DFT results

Formula	Symmetry	Case	Functional	Result	lab value
HPC-Bi$_2$O$_3$	-	-	HSE06	computed min. direct gap 2.70 eV	Bi2O3 (β, tetragonal, P-421c): band gap = 2.58 eV
Au2 O5 Pt1	P2$_1$/m	-	r²SCAN+rVV10	V/N 14.9 Å³ per atom	-
O6 Rb1 U2	P4mm	-	r²SCAN	maximum magnetic moment on an individual atom 0.92 Bohr magnetons; net magnetization 0.00 T; min(E$_{non}$-FM) − E$_{FM}$ -12 meV per magnetic atom	-
O2 Si1 Zn1	P-6m2	-	r²SCAN	mass density 3.40 g/cc; formation energy ΔE$_{cp}$ relative to the most competing phases 36 meV/atom; crystal binding energy relative to isolated atoms 5.19 eV/atom; total DOS at the Fermi energy 0.05 per eV per atom	-
CaPtO3	Pnma	no spin	r²SCAN+rVV10	mass density 8.21 g/cc; crystal binding energy relative to isolated atoms 5.17 eV/atom	-
Hf3TaSb4	R3	(3-1-21) surface	r²SCAN	surface energy γ 1.15 J/m2	-
Li1 Mn1 O4 Ru1	P3$_1$21	-	r²SCAN+U	V/N 10.6 Å³ per atom	-
C4 Ca1 Mn4	I4/m	-	r²SCAN	magnetic moment per atom 0.00 μB/atom	-
As3 Ga4 P1	P-43m	-	r²SCAN	B$_0$ 76 GPa	-
B3 Mg1 N3 Se1	P-3	-	diffusion Monte Carlo on cohesion (with LDA's fixed nodes, against r²SCAN)	diffusion Monte Carlo correction to the cohesive energy -0.04 eV/atom	-
Ge1 O2 Zn1	R3m	-	r²SCAN	V/N 12.8 Å³ per atom	-
Al2 Fe1 Rh1	P4/mmm	treated as non-magnetic	r²SCAN	formation energy -0.65 eV/atom	-
F2 O4 Ru2 V1	Pnnm	-	r²SCAN+U	V/N 11.0 Å³ per atom	-
Ba3SrV2W2O12	R-3	-	r²SCANh	maximum magnetic moment on an individual atom 1.86 Bohr magnetons; net magnetization 0.00 T; min(E$_{non}$-FM) − E$_{FM}$ -134 meV per magnetic atom	-
MnZn2As2	P42/nmc	-	r²SCAN	computed electronic band gap 0.60 eV	-
ferroelectric LiTaO3	R3c	-	the RPA on formation and cohesion (on r²SCAN's orbitals)	cohesive energy in the random-phase approximation 6.27 eV/atom; formation energy E$_f$ at the RPA level -2.90 eV/atom	formation enthalpy = -1416 kJ/mol (rhombohedral, powder, 298 K, oxide melt solution calorimetry with thermochemical cycle)
Ag2 Ge1 In1	P2$_1$/m	-	r²SCAN	mass density 8.22 g/cc; formation energy ΔE$_{cp}$ relative to the most competing phases 34 meV/atom; crystal binding energy relative to isolated atoms 3.01 eV/atom; total DOS at the Fermi energy 0.25 per eV per atom	-
SrAgAl	Pnma	-	r²SCAN	formation energy -0.27 eV/atom	-
Li2 Se1	I4$_1$md	-	HSE06	computed electronic band gap 2.65 eV	-
Be1 C2 F3 Sc3	P6$_3$mc	-	r²SCAN	magnetic moment per atom 0.00 μB/atom	-
Mn4 Ti5	P-31m	-	r²SCAN	V/N 15.0 Å³ per atom	-
Al5 Mo1	P6$_3$22	-	r²SCAN	magnetic moment per atom 0.00 μB/atom	-
N2 Ti1 Y1	C2/m	-	r²SCAN	formation energy -1.86 eV/atom	-
N1 Os1 Re3	P6$_3$mc	-	r²SCAN	formation energy -0.09 eV/atom	-